DFT results

Al2 Ge1 Te1 (#122) was studied in r2SCAN (remark: without LO-TO splitting), where its highest zone-center phonon frequency equals 387 cm-1. Within LAK, Ca3Ag2Zn (Cmmm) (remark: doubtful: it includes the strain energy of another functional's geometry) is found to have a formation energy of -0.19 eV/atom. Within HSE06, Ge1 V5 (#65) (under 15 GPa pressure) is found to have a lowest optical phonon at the zone centre (negative if imaginary) of 151.2 cm⁻¹. Within PBEsol, Hf1 Mg1 O4 Zn1 (#8) is found to have a volume of 12.8 Å³/atom. Within HSE06, Mo1 Pt1 Rh1 W1 (#47) is found to have a calculated band gap of 0.00 eV. Within MACE-MPA-0+D3(BJ) (machine-learned potential), Ba2 Hf1 N4 Zr1 (#82) is found to have a highest zone-centre vibration of the computed cell of 738.4 cm⁻¹. Hf2ZrS2Se4 (C2/m) (-2% biaxial strain in the (001) plane) was studied in TASK, where its calculated smallest direct gap equals 1.336 eV. Within r2SCAN, Mg3 S2 Se1 Te3 Zn3 (#8) (uniaxially strained by -2% along [010]) is found to have a longest distance from Mg to its first shell of neighbours of 2.786 Å and a mean transverse strain of 0.602 %. Experiment gives unstrained Nb2O5 (amorphous) a band gap of 3.4 eV. Within HISS, R-Nb₂O₅ (#12) (-3% strain along the [001] axis, no transverse cell relaxation) is found to have a calculated band gap of 4.23 eV. Cu1 La2 Si1 (#38) was studied in PBEsol (remark: doubtful), where its electron-phonon coupling constant λ equals 1.097 and its electrons' mean free path at 300 K equals 1.174 nm. Within SevenNet-0 (machine-learned potential), Ag2 S2 Sr1 (#164) is found to have an elastic constant C44 of 17.95 GPa, a Poisson's ratio (Hill average) of 0.347, a longitudinal speed of sound in a polycrystal of 3.904 km/s, a transverse speed of sound in a polycrystal of 1.891 km/s and an elastic Debye temperature of 223.1 K. Al3 Ga2 Ge1 La6 (#5) was studied in r2SCAN, where its density of states within about 0.4 eV of the Fermi level equals 0.879 states/eV per atom and its highest zone-centre vibration of the computed cell equals 269.7 cm⁻¹. Within DD-RSH-CAM, HgCd5S3Se3 (P3m1) is found to have a calculated band gap of 1.59 eV. In experiments on NbCo2Al (Fm-3m), the saturation moment per atom is 0.3375 μB. Within r2SCAN, Heusler NbCo₂Al is found to have a net magnetic moment of 0.50 μB/atom. In the lab, unstrained ZnS0.5Te0.5 (alloy) shows a band gap of 2.36 eV. Within LDA, Zn2STe (P3m1) (+1% uniaxial strain along [11-20]) (remark: doubtful: the gap is so narrow that the bands may be crossed or inverted) is found to have a calculated band gap of 0.14 eV. Within PET-OMat-S (machine-learned potential), C49 TiSi₂ (uniaxially strained by +3% along [001]) is found to have an energy relative to the unstrained cell of 8.495 meV/atom and a uniaxial stress, positive in tension of 6.286 GPa. Within HSE06, Mo5 Ta1 V2 (#139) is found to have an elastic constant C33 of 472.8 GPa, an elastic constant C44 of 62.57 GPa, a Poisson's ratio (Hill average) of 0.342, a longitudinal speed of sound in a polycrystal of 6.025 km/s, a transverse speed of sound in a polycrystal of 2.951 km/s and an elastic Debye temperature of 399.9 K. Within HSE06, Ba2 Cu3 O5 (#65) is found to have a volume of 15.0 Å³/atom. Ga1 I1 Te1 (#2) was studied in PET-OMat-S+D3(BJ) (machine-learned potential), where its volume equals 34.5 Å³/atom. Bi1 In1 O2 Sc1 (#107) (-2.4% (001) biaxial strain) was studied in MACE-MPA-0 (machine-learned potential), where its volume equals 18.2 Å³/atom. Within PBEsol, Mg1 S2 Se1 Zn2 (#156) (-0.5% (0001) biaxial strain) is found to have a lowest optical phonon at the zone centre (negative if imaginary) of 48.93 cm⁻¹, a mean lattice thermal conductivity at 300 K of 13.07 W/(m K), a lattice thermal conductivity across the c axis at 300 K of 14.54 W/(m K), a lattice thermal conductivity along the c axis at 300 K of 10.12 W/(m K) and a mean lattice thermal conductivity at 300 K with a single isotope of each element of 13.72 W/(m K). B5P3Sb2 (R3m) (+1% biaxial strain in the (0001) plane) was studied in r2SCAN, where its volume equals 14.4 Å³/atom. Within HSE06, Ba1 Cl3 S3 Sr2 Tl3 (#8) (-2% (001) biaxial strain) is found to have a calculated band gap of 3.60 eV. As measured, C (P63/mmc) has a volume of 8.82 Å³/atom (diffraction). graphite (C) (#194) was studied in r²SCAN+rVV10, where its volume equals 8.7 Å³/atom. Within PET-MAD-S 1.6 (machine-learned potential), CdHgS2 (C2) (+1.2% biaxial strain in the (010) plane) is found to have an energy relative to the unstrained cell of 1.471 meV/atom and a mean in-plane stress, positive in tension of 0.851 GPa. Within PBEsol, Ga1 I4 In2 Na1 (#10) (uniaxially strained by +1.5% along [001]) (remark: doubtful) is found to have a mean electronic relative permittivity of 7.227 and a long-wavelength refractive index (mean over directions) of 2.688. L12 NiAu₃ (#221) was studied in HSEsol, where its density of states within about 0.2 eV of the Fermi level equals 0.359 states/eV per atom. Ag2 Cd1 Se4 Sn1 (#121) (+3% (110) biaxial strain) was studied in PET-OMat-S (machine-learned potential) (remark: without LO-TO splitting), where its highest zone-center phonon frequency equals 204 cm-1. Hf1 S2 Te2 Zr1 (#164) (+1% (0001) biaxial strain) was studied in LDA, where its density of states within about 0.2 eV of the Fermi level equals 0.316 states/eV per atom, its energy relative to the unstrained cell equals 1.188 meV/atom and its mean in-plane stress, positive in tension equals 1.069 GPa. Y3C (R-3c) was studied in r2SCAN, where its volume equals 25.2 Å³/atom. Within PBEsol, Cu2 Ga1 In1 (#123) is found to have a density of states within about 0.2 eV of the Fermi level of 0.343 states/eV per atom, an elastic constant C11 of 95.27 GPa, an elastic constant C12 of 106.4 GPa, an elastic constant C13 of 85.89 GPa, an elastic constant C33 of 105.6 GPa and an elastic constant C44 of 3.92 GPa. Within PBEsol, Hf4 Pt1 Zn1 (#65) is found to have a density of states within about 0.2 eV of the Fermi level of 0.627 states/eV per atom.